Computed values

PET-OMat-S+D3(BJ) (machine-learned potential) predicts that 1T-Sc2CCl2 has a cell volume per atom of 17.8 A^3/atom.
PET-MAD-S 1.6 (machine-learned potential) predicts that ZrMoSn2S8 (C2/m) (uniaxial strain ε = +1.2% along [100]) has a cell volume per atom of 23.4 A^3/atom.
In the lab, WSe2 (P63/mmc) shows a volume of 20.15 Å³/atom (diffraction). HSE06+D3 predicts that WSe2 (P-6m2) has a cell volume per atom of 20.8 A^3/atom.
PBE+U predicts that Eu3RhB4 (Immm) has a cell volume per atom of 19.3 A^3/atom.
SevenNet-0 (machine-learned potential) predicts that CaPt3CuB (P6/mmm) has a cell volume per atom of 16.1 A^3/atom.
DFT (PBEsol) predicts that Ga4AlP2As3 (Imm2) (+2.4% biaxial strain in the (010) plane) has a cell volume per atom of 22.5 A^3/atom.
DFT (PBEsol) gives ordered Sn0.25Si0.25Ge0.5 (Amm2) a cell volume per atom of 24.7 A^3/atom.
PET-OMat-S (machine-learned potential) predicts that Ba2Ag2Te2Se (C2/m) has a cell volume per atom of 35.4 A^3/atom.